Calculated properties

Ta3NbO6 [No. 2], uniaxial strain ∥ [100]: -1.2% by HSE -> theoretical bandgap 0.9 eV
CoNiIn2 [No. 156] by rSCAN (remark: doubtful: it relaxed to a cell whose proportions differ from the given one's by over 8%) -> mean atomic volume 18 Å3/atom
ZrTiO4 [No. 47], uniaxial strain ∥ [010]: +1.2% by r²SCAN -> lattice constant a 3.113 Å, b-axis lattice constant 6.769 Å, unit-cell parameter c 6.736 Å, mass per unit volume 4.752 g/cc, nearest-neighbor distance averaged over all atoms 2.015 Å, shortest O–neighbor distance in the first coordination shell 1.986 Å; vs measured: unstrained ZrTiO4 (orthorhombic, Pbcn): density 5.15 g/cm³ (theoretical density from unit cell)
Ba2TlNbO6 [No. 148], uniaxial strain ∥ [0001]: +0.8% by HSE -> theoretical bandgap 3.7 eV
Cs3ReO4 [No. 121] by MACE-MPA-0+D3(BJ) (machine-learned potential) (remark: doubtful: it relaxed to a cell whose proportions differ from the given one's by over 8%) -> bulk modulus B 30 GPa
Ag12CuAu [Cmmm], +1% uniaxial strain along [100] by EAM (force field) -> ΔE vs. the undeformed cell 0.261 meV atom⁻¹, uniaxial stress (tension positive) 0.501 GPa
Mn7Ni [No. 47], +4.5% (001) biaxial strain by GGA-PBEsol (remark: doubtful) -> mean atomic volume 11 Å3/atom
CdAlSbTe [No. 160] by HSE -> theoretical minimum direct band gap 1.584 eV
Pt3Se [No. 63], under 8 GPa by r²SCAN -> first-shell Se bond distance (max.) 3.023 Å, change in cell volume -5.692 %
Pb3HgS4 [No. 123] by GGA-PBEsol -> mean atomic volume 24 Å3/atom
CCl3F [No. 62], under 6 GPa by rVV10 -> directionally averaged hole effective mass (harmonic mean) 3.258 mₑ
FeIrPt6 [No. 139], +1% (001) biaxial strain by r²SCAN -> magnetic moment per atom 0.6 μB per atom
C8H8O2Te2 [No. 2], under 6 GPa by optB88-vdW -> DOS within ~0.4 eV of E_F 0.084 states/eV per atom
Ni5In2 [No. 66], -1.5% (001) biaxial strain by r²SCAN+rVV10 -> mean atomic volume 13 Å3/atom
Au2NiSn [R3m] by r²SCAN -> DOS within ~0.2 eV of E_F 0.520 states/eV per atom, mean Fermi speed 6.496 10⁵ m/s
Pd5Cu4 [No. 139] by EAM (force field) -> bulk modulus B 158 GPa
Ge2Zn2S3Te [No. 8], in the unit cell of Ge2Sn2S3Te by GGA-PBEsol -> directionally averaged hole effective mass (harmonic mean) 0.397 mₑ
Sc3HfAg4 [No. 123] by r²SCAN -> bulk modulus B 95 GPa
AgCuS [No. 63], -1% (001) biaxial strain by SevenNet-0 (machine-learned potential) (remark: without LO-TO splitting) -> highest optical phonon frequency at Γ 277 1/cm
Y3ScO6 [No. 148], under 8 GPa by HSE -> lattice constant a 9.293 Å, unit-cell parameter c 10.75 Å, mass per unit volume 5.053 g/cc, nearest-neighbor distance averaged over all atoms 2.117 Å, shortest Sc–neighbor distance in the first coordination shell 2.072 Å, first-shell Sc bond distance (max.) 2.108 Å
ScGe2 [No. 63], -2.4% (001) biaxial strain by HSE -> theoretical bandgap 0.0 eV; vs measured: unstrained ScGe2 (Cmcm): band gap 0 eV (a metal, no gap)
KMgBiI6 [No. 149] by MACE-MPA-0 (machine-learned potential) -> E_f -1.1 eV per atom
RbCl [No. 160] by r²SCAN -> directionally averaged hole effective mass (harmonic mean) 1.929 mₑ
MnRu3Al2 [No. 123], in the unit cell of MnCo3Al2 by GGA-PBEsol -> nearest-neighbor distance averaged over all atoms 2.428 Å, first-shell ⟨d⟩ at the Ru site 2.567 Å
C16H12N8S2 [No. 2] by r²SCAN+D3(BJ)-ATM -> theoretical minimum direct band gap 2.145 eV
Zr2OsCo [R-3m], +3% biaxial strain in the (110) plane, other dimensions held by r²SCAN (remark: not the ground state) -> DOS within ~0.4 eV of E_F 0.531 states/eV per atom, maximum local spin moment 1.691 μB, ΔE vs. the undeformed cell 35.31 meV atom⁻¹, average in-plane stress (tensile positive) 10.23 GPa
C6H6N2O2Se [P-1] by r²SCAN+D3(BJ) -> E_f -0.2 eV per atom
Pt4Pd5 [I4/mmm], at 6 GPa by r²SCAN -> change in cell volume -2.557 %
Hf4O4TeS3 [No. 38] by vdW-DF3-opt2 (remark: doubtful: it includes the strain energy of another functional's geometry) -> energy measured from that of the I4mm ordering with an unlike-pair fraction of 57% 2.232 meV atom⁻¹
KVS2O8 [No. 12] by r²SCAN -> mean atomic volume 14 Å3/atom
NaNbWO6 [No. 113] by evGW0@r²SCAN -> theoretical minimum direct band gap 4.175 eV
Rb4HfO4 [No. 121] by r²SCAN -> directionally averaged hole effective mass (harmonic mean) 6.947 mₑ